DFT results

| crystal | symmetry | system | functional | remark | result | expt. |
|---|---|---|---|---|---|---|
| InGa3P3As | Pm | neutral P-on-In antisite, 32-atom cell, from the pure elements | DFT-HSE06 | doubtful: it includes the strain energy of another functional's geometry | energy of formation 2.4 eV | - |
| Ca2RuH6 | Fm-3m | (111) surface, 12.3 Å film | HSE12s | - | computed bandgap 4.1 eV | - |
| indium zirconium telluride In2ZrTe3 | C2/m | - | vdW-DF3-opt2 | - | computed bandgap 0.0 eV | - |
| intermetallic Sr2Al3Sn | R-3m | sodium atom occupying a strontium lattice site, substituted fraction x = 1/8 | optB88-vdW | doubtful: it includes the strain energy of another functional's geometry | substitutional energy 1.1 eV | - |
| intermetallic Sc3Zn2Ga (110) surface | P4/mmm | 7.0 Å slab | vdW-DF3-opt1 | doubtful: it includes the strain energy of another functional's geometry | surface formation energy 1.5 J/m² | - |
| CdSnAsSb | R3m | (11-20) surface, 8.9 Å film | MS-PBEl | - | electron affinity (EA) 4.3 eV | - |
| intermetallic TaW2Mo (110) surface | F-43m | 6.7 Å slab | DFT-r2SCAN | - | work function φ 4.8 eV | - |
| ordered Ge0.8125Si0.1875 | R3m | bismuth atom occupying a germanium lattice site (site 9 of 13), substituted fraction x = 1/39 | DFT-r2SCAN | - | substitutional energy 1.6 eV | - |
| intermetallic CaZn3Ga | I4mm | tin atom occupying a gallium lattice site, substituted fraction x = 1/5 | DFT-HSE06 | - | density of states N(E) averaged over approximately EF ± 0.4 eV 0.332 states/eV per atom | - |
| intermetallic Mg3Pd2In (110) surface | P4/mmm | 6.6 Å slab | HISS | doubtful: it includes the strain energy of another functional's geometry | surface formation energy 1.0 J/m² | - |
| iron nickel boride Fe2NiB2 | P4/mbm | - | DFT-PBEsol | - | a-axis lattice constant 5.307 Å; cell length c 2.927 Å | - |
| Sr3Si2As4 | C2/c | - | DFT-r2SCAN | - | average volume per atom 27 Å3/atom | volume 26.78 Å³/atom (diffraction) |